Calculated properties

[DFT (PBEsol)] 2H-aluminum nitride, pressure: 10 GPa (remark: without LO-TO splitting): highest-frequency Γ mode without LO–TO splitting = 753 cm^-1; vs expt.: AlN (F-43m): highest zone-centre phonon 646 cm⁻¹ (film, infrared spectroscopic ellipsometry)
[GFN1-xTB (tight binding)] beta-Sn in I41/amd, +2.4% biaxial strain in the (001) plane, other dimensions held (remark: without LO-TO splitting): highest-frequency Γ mode without LO–TO splitting = 187 cm^-1; vs expt.: unstrained Sn (beta-Sn, body-centred tetragonal, I41/amd): highest zone-centre phonon 125.1 cm⁻¹ (300 K, Raman scattering)